First-principles data

* K2HfTe2Cl (space group P63/mmc): r2SCAN+rVV10 (remark: the magnetic order is undecided) site magnetic moment (max.) 0.09 μB, μ_0M_s 0.01 T, abs(P(E_F)) 17 %, energy advantage of parallel spin alignment over the best alternative arrangement 1 meV per magnetic atom
* molybdenum trioxide (space group P4mm): HSE06 theoretical band gap E_g 0.9 eV; vs measured: MoO3 (α): band gap 3.0 eV (approximate, reported values vary from 2.7 to 3.2 eV)
* LiNi8O9 (space group R-3): r2SCAN ρ 6.46 g/cm^3, decomposition energy ΔE_d (compound minus competing phases) 17 meV per atom, cohesive energy (E_coh) 4.81 eV per atom, electronic density of states at the Fermi level N(E_F) 0.69 per eV per atom
* ZnBe3Te4 (space group I212121), (015) surface: r2SCAN surface formation energy 0.5 J m-2
* Cs₂CdGeTe₄ (space group Fddd): r2SCAN+rVV10 ΔH_f -0.7 eV per atom
* GeSeS (space group Pmmn): an independent-particle absorption spectrum (r2SCAN+D4, shifted to HSE06's gap) theoretical offset of the absorption edge above E_g 0.73 eV, double refraction for 589 nm light 0.440, index of refraction at 589 nm 2.73
* AgAl2Si2As5 (space group P21): r2SCAN net magnetization 0.0 μB/atom
* GaAlSb2 (space group I-42d), temperature: 300, bands: hse06, carriers: electrons, doping: 19: strained cells' stresses (r2SCAN+rVV10) longitudinal modulus C_L as entered in AMSET 101 GPa
* lithium metaborate (space group C2/m): HSE06 theoretical min. direct gap 7.08 eV; vs measured: LiBO2 (P21/c): optical gap 7.56 eV (vacuum-UV transmission cutoff)
* 2H delafossite copper gallium oxide: r2SCAN theoretical min. direct gap 2.15 eV; vs measured: CuGaO2 (Pna21): band gap 1.47 eV (powder, diffuse reflectance absorption edge)
* CaVO2 (space group R-3m): HSE06 theoretical band gap E_g 3.3 eV
* Mg₆NbO₈ (space group Pmma), gap: G0W0, wavelength: 589, thickness: 500: G0W0@r2SCAN theoretical E_g (G0W0, target gap for shifting the spectrum) 2.53 eV, theoretical G0W0 band gap 2.53 eV
* KBaYS₃ (space group C2/m): r2SCAN ΔH_f -2.2 eV per atom
* Ac₃Cu₃Bi₄ (space group I-43d): r2SCAN rigidity modulus 39 GPa, modulus of elasticity in tension 97 GPa
* WBO₃ (space group R-3c): r2SCAN rigidity modulus 61 GPa, modulus of elasticity in tension 166 GPa
* ScTi₂N₃ (space group C2/m): r2SCAN rigidity modulus 192 GPa, modulus of elasticity in tension 464 GPa
* Sr₅CaSn₂Se₄S₄ (space group Cm): r2SCAN+rVV10 rigidity modulus 26 GPa, modulus of elasticity in tension 66 GPa
* Ni2Pd3 (space group P4/nmm): r2SCAN ρ 10.89 g/cm^3, decomposition energy ΔE_d (compound minus competing phases) 11 meV per atom, cohesive energy (E_coh) 4.33 eV per atom, electronic density of states at the Fermi level N(E_F) 0.76 per eV per atom
* Mn₃Al₁₈C₁₁ (space group P2/c): r2SCAN ΔH_f -0.2 eV per atom
* phosphorus oxynitride (space group R32): r2SCAN ρ 2.39 g/cm^3, decomposition energy ΔE_d (compound minus competing phases) 53 meV per atom, cohesive energy (E_coh) 4.90 eV per atom
* Sc₂₀Zr₇N₂₆ (space group R-3m): r2SCAN decomposition energy ΔE_d (compound minus competing phases) 12 meV per atom, electronic density of states at the Fermi level N(E_F) 0.16 per eV per atom
* cadmium iodate (space group P2₁/c): r2SCAN+rVV10 ρ 5.90 g/cm^3, cohesive energy (E_coh) 3.00 eV per atom; vs measured: Cd(IO3)2 (phase not stated): density 6.43 g/cm³ (298 K)
* HfAl₃C₃ (space group P6₃/mmc): r2SCAN, for the best-conducting or the mean polarisation photon energy at which the imaginary part of the interband dielectric function reaches 1 (highest-conductivity polarization or polarization average) 2.24 eV, lowest plasmon resonance energy (max-conductivity or avg. polarization) 1.80 eV
* RhTe2 (space group Pnma): r2SCAN ΔH_f -0.4 eV per atom